formula & space group & system & measured & theory & remark & result \\
\hline
Sr$_2$OS & R-3m & - & - & PET-OMat-S (machine-learned potential) & without LO-TO splitting & highest Γ-point phonon frequency 309 1/cm \\
V$_2$TaSn & Cmcm & (001) biaxial strain, ε$_∥$ = -2.25%, ε$_⊥$ = 0 & - & revTPSS & - & D(E) averaged from about 0.2 eV below to about 0.2 eV above E$_F$ 0.839 states/eV per atom \\
L10 PdCu & P4/mmm & - & PdCu (Pm-3m): formation enthalpy -25.3 kJ/mol, or -0.131 eV/atom & r2SCAN+rVV10 & doubtful: it includes the strain energy of another functional's geometry & enthalpy of formation -0.13 eV per atom \\
BaTiO$_3$ & R-3 & - & BaTiO3 (R3m): volume 12.84 Å³/atom (diffraction) & DFT-PBEsol & - & cell volume per atom 14.1 Å^3/atom \\
corundum-type In$_2$O$_3$ & - & biaxial ε$_∥$ = +0.75%, (11-20) plane & unstrained In2O3 (hexagonal, R-3c): density 7.311 g/cm³; unstrained In2O3 (α, corundum, R-3c): a = 5.487, c = 14.51 Å & DFT-r2SCAN & - & a-axis length 5.529 Å; cell length c 14.67 Å; ρ$_{calc}$ 7.173 g/cm³; average nearest-neighbor distance ⟨d$_{NN}$⟩ 2.131 Å; minimum distance from In to its nearest neighbors 2.129 Å; longest center-to-vertex distance in the In coordination polyhedron 2.272 Å \\
BaIn2H2 & P-3m1 & - & - & HSEsol & - & bulk modulus K 40 GPa \\
Sc$_2$AsPSe$_8$ & C2 & - & - & rVV10 & - & Debye temperature Θ$_D$ from the average sound velocity 211.1 K \\
Ag$_3$Al$_5$ & Amm2 & - & - & DFT-HSE06 & - & D(E) averaged from about 0.2 eV below to about 0.2 eV above E$_F$ 0.232 states/eV per atom \\
Zn4GeSe5 & I4 & - & - & DFT (LDA) & - & cell volume per atom 19.5 Å^3/atom \\
Cu$_2$HgSnSe$_2$Te$_2$ & Fmm2 & +0.5% [010] uniaxial strain & - & DFT-r2SCAN & - & longest center-to-vertex distance in the Cu coordination polyhedron 2.563 Å; average lateral strain -0.166 % \\
SbBr$_3$ & P-1 & 4 GPa & SbBr3 (phase not stated) at ambient pressure: density 4.35 g/cm³ (298 K) & rVV10 & - & a-axis length 6.403 Å; lattice parameter b 6.697 Å; cell length c 6.703 Å; ρ$_{calc}$ 5.136 g/cm³; average nearest-neighbor distance ⟨d$_{NN}$⟩ 2.818 Å; minimum distance from Br to its nearest neighbors 2.815 Å \\
HfZrPtSe6 & P3m1 & +0.5% biaxial strain in the (0001) plane & - & r2SCAN+rVV10 & - & strain energy per atom 0.582 meV per atom; mean biaxial stress (tension positive) 0.773 GPa \\
Si$_4$CGe$_3$ & Amm2 & 12 GPa & - & v2-sregTM & - & calculated band gap 0.00 eV \\
rutile VO$_2$ & - & -1% [110] uniaxial strain & - & DFT-r2SCAN & - & minimum optical phonon frequency ω$_{min}$ at the Γ point (imaginary modes negative) -300.1 1/cm \\
Na$_2$HgSiS$_4$ & I-42m & - & - & PET-OMat-S (machine-learned potential) & - & cell volume per atom 25.1 Å^3/atom \\
Zr$_5$Ni$_3$ & P4/mmm & - & - & PET-OMat-S (machine-learned potential) & - & minimum optical phonon frequency ω$_{min}$ at the Γ point (imaginary modes negative) 46.86 1/cm \\
CdHgZn2Se4 & Cm & - & - & DFT (LDA) & doubtful: it includes the strain energy of another functional's geometry & enthalpy of formation -0.46 eV per atom \\
Sc$_4$AsS$_4$ & I4/m & - & - & SCAN & - & cell volume per atom 20.2 Å^3/atom \\
chalcopyrite ZnSiN$_2$ & - & biaxial ε$_∥$ = -1.2%, (001) plane & ZnSiN2 (Pna21): refractive index 2.18 (film, at 676.4 nm, in the basal plane, TM guided mode, assumed to be n_y) & HSE06+BSE & - & refractive index n at 589 nm with electron-hole interaction 2.309 \\
theta-TaN & - & biaxial ε$_∥$ = +1.5%, (10-10) plane & - & PET-MAD-S 1.6 (machine-learned potential) & without LO-TO splitting & highest Γ-point phonon frequency 485 1/cm \\
ScPt2In & Cmcm & - & - & HISS & - & D(E) averaged from about 0.2 eV below to about 0.2 eV above E$_F$ 0.373 states/eV per atom \\
ordered Mg$_{0.5}$Zn$_{0.5}$S$_{0.25}$Te$_{0.75}$ & Pmm2 & - & - & DFT-r2SCAN & without LO-TO splitting & highest Γ-point phonon frequency 339 1/cm \\
MgSn$_2$S$_3$ & P-3m1 & - & - & TM & - & cell volume per atom 21.9 Å^3/atom \\
Na$_2$Ga$_2$OSe$_3$ & C2 & - & - & DFT-HSE06 & - & enthalpy of formation -1.19 eV per atom \\
ZrV$_5$Ga$_2$N$_2$ & Amm2 & - & - & DFT-PBEsol & - & enthalpy of formation -0.80 eV per atom \\
Fe2Co & C2/m & - & - & DFT (LDA) & - & net magnetic moment μ 2.24 μ_B/atom \\
B1 CdO & - & - & - & vdW-DF3-opt1 & - & D(E) averaged from about 0.4 eV below to about 0.4 eV above E$_F$ 0.310 states/eV per atom \\
B2 NiAl & Pm-3m & +3% shear strain between [110] and [001] & - & DFT-HSE06 & - & minimum optical phonon frequency ω$_{min}$ at the Γ point (imaginary modes negative) 271.9 1/cm \\
CrMo$_2$Os$_6$Si$_3$ & Immm & same cell size and shape as CrMo$_2$Fe$_6$Si$_3$ & - & DFT-r2SCAN & doubtful: it relaxed to a cell whose proportions differ from the given one's by over 8% & minimum optical phonon frequency ω$_{min}$ at the Γ point (imaginary modes negative) 96.87 1/cm \\
CaY$_2$AlO & P4/mmm & - & - & AM05 & - & D(E) averaged from about 0.2 eV below to about 0.2 eV above E$_F$ 0.407 states/eV per atom \\
Ba$_2$Al$_2$Se$_5$ & P-3m1 & - & - & HSE06+D3 & - & minimum optical phonon frequency ω$_{min}$ at the Γ point (imaginary modes negative) 48.14 1/cm \\
MgCaAuAg & F-43m & - & - & WC & - & calculated band gap 0.00 eV \\